Simulation summary

Within HSEsol, InAlSe3 [Cm] is found to have a calculated lowest direct band-gap energy E_dir of 2.008 eV.
KLiAgI3 [Pmm2] was studied in SCAN, where its calculated lowest direct band-gap energy E_dir equals 3.041 eV.
Within DFT (LDA), Ba2ZrSnO6 [P4/mmm] is found to have a calculated lowest direct band-gap energy E_dir of 2.889 eV. In the lab, BaZr0.5Sn0.5O3 (alloy, Pm-3m) shows a band gap of 4.2 eV (UV-vis diffuse reflectance at room temperature).
ordered Sn0.5Ge0.5S2 [P-3m1] (under +3.38% shear between [11-20] and [0001]) was studied in HSE06@PBE, where its calculated lowest direct band-gap energy E_dir equals 1.772 eV.
Within DFT (PBE), AgAlS2 (silver thioaluminate) [P3m1] is found to have a calculated lowest direct band-gap energy E_dir of 1.987 eV. Experiment gives AgAlS2 (I-42d) a band gap of 3.13 eV (single crystal, room-temperature gap).
Within DFT (PBEsol), GeSi5 [P3m1] (under 3 GPa) is found to have a calculated lowest direct band-gap energy E_dir of 1.467 eV.
Within DFT (PBE), ZnCr2O4 (zinc chromite) [I41/amd] ((001) plane strained biaxially by +2.25%) is found to have a calculated lowest direct band-gap energy E_dir of 1.368 eV.
Within DFT (LDA), Ga4Se3S [P3m1] is found to have a calculated lowest direct band-gap energy E_dir of 0.713 eV.
Within DFT (r2SCAN), InBN2 [R3m] (under 4 GPa) is found to have a calculated lowest direct band-gap energy E_dir of 1.208 eV.
2H-aluminum monophosphide (+3% [11-20] uniaxial strain, lateral dimensions fixed) was studied in GW (G0W0 from PBE), where its calculated lowest direct band-gap energy E_dir equals 2.999 eV. As measured, unstrained AlP (zincblende, F-43m) has a smallest direct gap of 3.63 eV (at zone centre, extrapolated to 0 K).
Within DFT (PBE), paraelectric lithium metaniobate [R-3c] is found to have a calculated lowest direct band-gap energy E_dir of 2.626 eV. Experiment gives LiNbO3 (R3c) a smallest direct gap of 4.12 eV (optical absorption).
Within GW (G0W0 from PBEsol), cubic perovskite barium zirconium oxide is found to have a calculated lowest direct band-gap energy E_dir of 4.914 eV. When BaZrO3 (Pm-3m) is measured, the smallest direct gap is 4.86 eV (cubic perovskite, UV-visible transmittance).